Simulation summary

| Compound | Symmetry | lab value | Method | Theoretical band gap [eV] |
|---|---|---|---|---|
| BiSF | P4/nmm | - | G0W0 with spin-orbit coupling | 2.00 |
| monoclinic CaGa2O4 | - | - | HSE06 | 4.88 |
| CdZn5Se3S3 | Pmc2_1 | - | HSE06 | 2.55 |
| Ag3Au3In | R3 | - | r2SCAN | 0.00 |
| BF3 | P6_3/m | - | HSE06+D3 | 10.45 |
| BiGeSbO6 | P312 | - | vdW-DF-cx | 2.46 |
| LiBO2 | Pca2_1 | LiBO2 (P21/c): optical gap 7.56 eV (vacuum-UV transmission cutoff) | an optimally tuned hybrid | 11.92 |
| Ba3Lu2Y2O9 | R3 | - | HSE06 | 4.93 |
| PbInSeI | R3m | - | r²SCAN+rVV10 | 0.55 |
| Al3B5 | R-3m | - | r2SCAN | 0.00 |
| CoCu3Al6 | P-3m1 | - | r2SCAN | 0.00 |
| TiGeO4 | I4_1md | - | HSE06 | 3.20 |
| InS | Pnma | InS (orthorhombic, Pnnm): band gap 1.9 eV | DD-RSH-CAM with spin-orbit coupling | 2.68 |
| ordered In0.5Al0.5F2 | Pnma | - | an optimally tuned hybrid with spin-orbit coupling | 4.11 |
| Cs4Fe3AuAl3H18 | P-1 | - | DD-r²SCANH with spin-orbit coupling | 4.22 |
| clinopyroxene ZnSiO3 | C2/c | - | DD-r²SCANH with spin-orbit coupling | 7.43 |